DFT results

When CoNi₂Ga in P4/mmm (biaxial ε∥ = -2%, (001) plane) is calculated with r2SCAN meta-GGA, the magnetic moment is 0.55 μ_B/atom.
When LaOs₂Zn₂C in P4/mmm is calculated with OFR2, the density of states within about 0.2 eV of the Fermi energy is 0.536 states/eV per atom.
When β-ZrSi in Cmcm (uniaxial [100] strain of +2.25%, laterally clamped) is calculated with HISS, the theoretical E_gap is 0.00 eV. When unstrained ZrSi (phase not stated) is measured, the band gap is 0 eV (metallic, no gap).
When SrIn₂O₄ in Ama2 (biaxial ε∥ = +1.5%, (001) plane) is calculated with HSE06 hybrid DFT, the theoretical smallest direct gap is 2.845 eV. As measured, unstrained SrIn2O4 (orthorhombic, Pnma) has a band gap of 3.67 eV (powder, diffuse reflectance).
When ScSb₅Te₉ in P3m1 is calculated with HSEsol, the theoretical smallest direct gap is 0.533 eV.
We ran r2SCAN meta-GGA on Ru3Ni3Ge2Si2 in Cm (+0.5% biaxial strain in the (010) plane) and found that its distance from Ru to its farthest first-shell neighbor is 3.257 angstrom and its relative change in the (010) interplanar spacing is -0.492 %.
When chalcopyrite CdSiAs₂ in I-42d (at 1 GPa) is calculated with DFT (PBEsol), the mean atomic volume is 23.4 Å³ per atom.
We ran HSE06 hybrid DFT on VMoB3 in Cmcm (remark: doubtful: it includes the strain energy of another functional's geometry) and found that its ΔE vs. C2/m order is 39.79 meV per atom.
We ran DFT (PBEsol) on Ru4IrRh3Co6 in Pm and found that its lattice parameter a is 4.538 angstrom, its unit cell dimension b is 2.621 angstrom, its lattice parameter c is 14.70 angstrom, its ρ is 12.02 g cm⁻³, its nearest-neighbor distance averaged over all atoms is 2.535 angstrom and its ∠(a, c) of the conventional cell is 95.92 deg.
When Ta3Sc2S6 in R32 is calculated with DFT (PBEsol), the ΔEf is -1.39 eV per atom.
When Rb₂Na₂Li₂SbP in Pm is calculated with B1WC, the theoretical smallest direct gap is 1.528 eV and the median energy of optical excitations is 3.583 eV.
When MgAgInTe3 in Cm is calculated with r2SCAN meta-GGA, the ΔEf is -0.59 eV per atom.
We ran r2SCAN meta-GGA on TlH₃Cu₂S₂O₁₀ in C2/m and found that its ΔEf is -1.19 eV per atom.
We ran r2SCAN+rVV10 on Co₆Al₅Ga₃ in Pm (Pm-ordered, unlike-pair fraction 58%) (remark: doubtful: it includes the strain energy of another functional's geometry) and found that its ΔEf is -0.33 eV per atom.
We ran PBE+U on Gd₂AuAs₃ in Pnma and found that its magnetic moment is 0.00 μ_B/atom.
When LiAg2 in Fd-3m is calculated with DFT-LDA, the Voigt-Reuss-Hill Poisson ratio ν_VRH is 0.310, the longitudinal sound speed in the polycrystalline material is 4.219 km s⁻¹, the polycrystalline shear wave velocity is 2.212 km s⁻¹ and the Debye temperature ΘD from the average sound velocity is 280.5 K.